DFT results

## CaFe<sub>2</sub>N<sub>3</sub> in Cmc2<sub>1</sub>
DFT (r2SCAN) results
ΔH<sub>f</sub>: -0.45 eV atom⁻¹

## c-BN
vdW-DF-cx results
ΔH<sub>f</sub>: -1.36 eV atom⁻¹
observed: formation enthalpy -266.8 kJ/mol (cubic (c-BN), 298 K, fluorine combustion calorimetry)

## PH<sub>2</sub>Cl in Pnma
r2SCAN+D4 results
ΔH<sub>f</sub>: -0.27 eV atom⁻¹

## MnUO<sub>4</sub> in Imma
r2SCAN+rVV10 results
ΔH<sub>f</sub>: -2.92 eV atom⁻¹

## UCoC<sub>2</sub> in P4/nmm
DFT (r2SCAN) results
ΔH<sub>f</sub>: -0.17 eV atom⁻¹

## LiAg<sub>2</sub>PS<sub>4</sub> in I-42m
DFT (r2SCAN) results
ΔH<sub>f</sub>: -0.52 eV atom⁻¹

## Sr<sub>2</sub>BN<sub>2</sub>I in P6<sub>3</sub>/mmc
r2SCAN+rVV10 results
ΔH<sub>f</sub>: -1.50 eV atom⁻¹

## Be<sub>10</sub>O<sub>7</sub>N<sub>2</sub> in R3m
DFT-PBE results
ΔH<sub>f</sub>: -2.26 eV atom⁻¹

## ZrNiB<sub>2</sub> in Pnma
DFT-PBE results
ΔH<sub>f</sub>: -0.73 eV atom⁻¹

## Li<sub>8</sub>SnSi in C2/m
DFT (r2SCAN) results
ΔH<sub>f</sub>: -0.30 eV atom⁻¹

## C15 GdAl<sub>2</sub>
DFT (r2SCAN) results
ΔH<sub>f</sub>: -0.57 eV atom⁻¹

## Y3Mn2As2F7 in Immm
r2SCAN+U results
ΔH<sub>f</sub>: -3.19 eV atom⁻¹

## SrAg<sub>2</sub>TiSe<sub>4</sub> in I222
HSEsol results
ΔH<sub>f</sub>: -1.04 eV atom⁻¹

## K<sub>2</sub>MoO<sub>4</sub> in I-42d
DFT (r2SCAN) results
ΔH<sub>f</sub>: -2.24 eV atom⁻¹
observed: K2MoO4 (C2/m): formation enthalpy -1498 kJ/mol (298.15 K)

## KAuF4 in C2/m
DFT (r2SCAN) results
ΔH<sub>f</sub>: -1.95 eV atom⁻¹

## LiCuFeF6 in C2
DFT (r2SCAN) results
ΔH<sub>f</sub>: -2.43 eV atom⁻¹

## NiPdCu<sub>2</sub> in P4/mmm
DFT (r2SCAN) results
ΔH<sub>f</sub>: 0.01 eV atom⁻¹

## Co<sub>3</sub>Ga<sub>2</sub>Ge in Cmmm
DFT (r2SCAN) results
ΔH<sub>f</sub>: -0.11 eV atom⁻¹

## (PBr<sub>3</sub>)(P<sub>4</sub>O<sub>9</sub>) in R3m
r2SCAN+D4 results
ΔH<sub>f</sub>: -1.62 eV atom⁻¹

## SrLaAuO<sub>4</sub> in I4mm
hybrid DFT (HSE06) results
ΔH<sub>f</sub>: -1.92 eV atom⁻¹

## KCo2S3 in Cmcm
DFT (r2SCAN) results
ΔH<sub>f</sub>: -0.69 eV atom⁻¹

## LuHO in P4/nmm
vdW-DF-cx results
ΔH<sub>f</sub>: -2.36 eV atom⁻¹

## KCuSe in I4/m
DFT (r2SCAN) results
ΔH<sub>f</sub>: -0.79 eV atom⁻¹

## Ga<sub>3</sub>Al in Cm
DFT (r2SCAN) results
ΔH<sub>f</sub>: 0.03 eV atom⁻¹

## LuCrF<sub>5</sub> in P-1
r2SCAN+U+rVV10 results
ΔH<sub>f</sub>: -3.58 eV atom⁻¹

## Mn5Rh7Te2 in R-3m
DFT-PBE results
ΔH<sub>f</sub>: -0.15 eV atom⁻¹

## In2CrS4 in I41/amd
DFT (r2SCAN) results
ΔH<sub>f</sub>: -0.74 eV atom⁻¹

## CaTiNi<sub>2</sub>Sb<sub>2</sub> in P-4m2
DFT-PBE results
ΔH<sub>f</sub>: -0.62 eV atom⁻¹

## NaBS2O8 in I-4
DFT (r2SCAN) results
ΔH<sub>f</sub>: -1.73 eV atom⁻¹

## BaGd<sub>2</sub>Th<sub>2</sub>O<sub>8</sub> in R-3m
DFT (r2SCAN) results
ΔH<sub>f</sub>: -3.75 eV atom⁻¹

## Rb<sub>2</sub>Sr<sub>4</sub>PbBi<sub>2</sub> in I4/mmm
DFT (r2SCAN) results
ΔH<sub>f</sub>: -0.80 eV atom⁻¹

## V<sub>3</sub>As<sub>4</sub>O<sub>15</sub> in Cm
r2SCAN+U results
ΔH<sub>f</sub>: -1.77 eV atom⁻¹